DFT results

FeNiPt (I4mm), biaxially strained by +0.8% in the (110) plane; DFT (r2SCAN); lattice constant a: 2.687 Å; lattice constant c: 10.70 Å; density: 13.32 g/cm³; mean distance to the nearest neighbour: 2.540 Å; shortest distance from Fe to its first shell of neighbours: 2.487 Å; longest distance from Fe to its first shell of neighbours: 2.687 Å
Tl2Au2Se3S (Amm2), +1.2% uniaxial strain along [010]; DFT (r2SCAN); lattice constant a: 3.619 Å; lattice constant b: 11.04 Å; lattice constant c: 10.94 Å; density: 8.151 g/cm³; mean distance to the nearest neighbour: 2.688 Å; shortest distance from S to its first shell of neighbours: 2.393 Å
fluorite-type lutetium dihydride; DFT (r2SCAN); lattice constant a: 4.992 Å; density: 9.447 g/cm³; mean distance to the nearest neighbour: 2.162 Å; mean distance from Lu to its 8 nearest neighbours: 2.162 Å [lab value: a = 5.033 Å (cubic fluorite-type, powder), density = 9.22 g/cm³ (fluorite)]
hexagonal molybdenum phosphide; DFT (r2SCAN); lattice constant a: 3.236 Å; lattice constant c: 3.180 Å; density: 7.309 g/cm³; mean distance to the nearest neighbour: 2.453 Å; shortest distance from P to its first shell of neighbours: 2.453 Å; longest distance from P to its first shell of neighbours: 2.453 Å [lab value: a = 3.226 Å (WC-type hexagonal, single crystal, 300 K, single-crystal X-ray diffraction), density = 7.34 g/cm³]